Computed values

Formula  Space group  Case  Functional  Remark  Result  expt.
orthorhombic In₄N₂PAs  Pmm2, orthorhombic  -  PBEsol  -  volume 20.6 Å3/atom  -
trigonal Be₃ZnS₂Te₂  P3m1, trigonal  -  PBEsol  doubtful  conduction-band effective mass 0.30 m₀  -
cubic Pb₂ScBiO₆  Fm3̄m, cubic  -  RS-DDH  -  computed bandgap 3.64 eV  -
manganese aluminium boride MAB phase  Cmmm, orthorhombic  -  r²SCAN  -  DOS near E_F (about ±0.2 eV) 0.317 states/eV per atom; spin polarization P close to the Fermi level 50.65 %; largest on-site spin moment 0.511 μ_B  ordered moment 0.71 μB (for Mn, 1.6 K, neutron powder diffraction)
orthorhombic Ir₂AgRu₄  Imm2, orthorhombic  -  PBEsol  -  DOS near E_F (about ±0.2 eV) 0.965 states/eV per atom  -
tetragonal YSb₂O₄Cl  P4/mmm, tetragonal  -  PBEsol  -  calculated density 5.908 g/cm3; mean nearest-neighbor separation 2.313 Å; a 3.756 Å; c-axis lattice parameter 8.602 Å; average nearest-neighbor distance at the 8-coordinate Y site 2.337 Å  -
MnCr2PbSe6  R3  -  BLYP  -  total magnetic moment per atom 0.90 μB/atom  -
Ta2V2Si4As3P  I4mm  -  PBEsol  -  bulk modulus 171 GPa  -
monoclinic B₆As₅Sb  Cm, monoclinic  -2% biaxial strain in the (001) plane  PBEsol  -  conduction-band effective mass 0.30 m₀  -
C5H5N3Te  P-1  -  r²SCAN+D3(BJ)  doubtful  directional harmonic mean hole mass ⟨1/m_h*⟩⁻¹ 2.703 m₀  -
rhombohedral Co₃Sn₄  R3̄m, rhombohedral  -  PBEsol  -  volume 16.7 Å3/atom  -
rhombohedral Rb₂K₂CdBi₂  R3̄m, rhombohedral  -  LDA  doubtful: it includes the strain energy of another functional's geometry  ΔE_f -0.35 eV/atom  -
orthorhombic carbon bisulfide  Pbcn, orthorhombic  at 1 GPa  HSE06+D3  -  computed bandgap 3.61 eV  -
V3SnO8  P2  +2.25% biaxial strain in the (100) plane  MACE-MPA-0 (machine-learned potential)  -  strain energy 8.139 meV atom⁻¹; average in-plane stress (tensile positive) 5.331 GPa  -
Pt2AgCu3  P4/mmm  -  AM05  doubtful: it includes the strain energy of another functional's geometry  ΔE_f -0.07 eV/atom  -
cubic NiRu  Pm3̄m, cubic  -  PET-OMat-S (machine-learned potential)  -  volume 12.3 Å3/atom  -
cubic IrAg₇  Fm3̄m, cubic  -  HSE06  -  ΔE_f 0.19 eV/atom  -
tetragonal Mn(dca)2  P4₂/mnm, tetragonal  -  PBEsol  not the ground state  lowest ω_opt(Γ) (< 0 if imaginary) 33.53 cm^-1  -
orthorhombic SrCuO₂  -  -  r²SCAN  -  volume 13.5 Å3/atom  -
Y4PdGa3  Imm2  -  HSE06  doubtful: it includes the strain energy of another functional's geometry  ΔE_f -0.82 eV/atom  -
tetragonal Rh₃Ni₃Ag₂Al₈  P4/mmm, tetragonal  -  BEEF-vdW  -  volume 13.9 Å3/atom  -
orthorhombic Li₂AgTaSe₂S₂  Fmm2, orthorhombic  -  HSE06  -  conduction-band effective mass 0.54 m₀  -
monoclinic Pb₃Sb₂O₈  C2/m, monoclinic  -3% biaxial strain in the (001) plane  rev-vdW-DF2  -  computed bandgap 1.71 eV  -
orthorhombic Sr₄Ni₃As  Pmm2, orthorhombic  -  PBEsol  -  lowest ω_opt(Γ) (< 0 if imaginary) 43.28 cm^-1  -